First-principles data

formula; space group; case; method; remark; result; observed
Ba5Bi2P; P-1; point defect C_P, 1/4 substitution; DFT-PBEsol; -; substitutional energy 4.31 eV; -
WMoSSe3; Pm; sheet, layer count 2; r²SCAN+D3(BJ); -; computed direct band gap 1.326 eV; -
Ge2Si2C; Cm; (010) face, 7.2 Å thick film; DFT-HSE06; doubtful: it includes the strain energy of another functional's geometry; surface energy per unit area 1.34 J/m²; -
Ti5Ir6Zn; Immm; (001) face, 6.2 Å thick film; DFT (LDA); doubtful: it includes the strain energy of another functional's geometry; surface energy per unit area 3.14 J/m²; -
Ni5Sb2; P-1; -; DFT-r2SCAN; -; D(E) averaged from about 0.4 eV below to about 0.4 eV above EF 0.716 states/eV per atom; -
Sr2CdO3; Imm2; neutral point defect Cd_i, 30-atom cell, μi = μi(pure element); DFT-PBEsol; doubtful; ΔEf 3.15 eV; -
Ga2Al3N5; R3m; neutral point defect N_i, 40-atom simulation cell; DFT-HSE06; -; "computed maximum bandgap in the neighbourhood of the Fermi energy 2.368 eV; computed electronic gap between occupied and empty levels 2.368 eV; total spin magnetic moment of the cell 1 μB; largest single-site spin moment (m_max) 0.414 μB"; Ga2Al3N5 (alloy, P63mc): band gap = 5.0 eV (film, 10 K, band-edge photoluminescence peak)
SbPS3; Pmn21; -; rev-vdW-DF2; doubtful; reciprocal of the direction-averaged inverse hole effective mass 1.283 m_e; -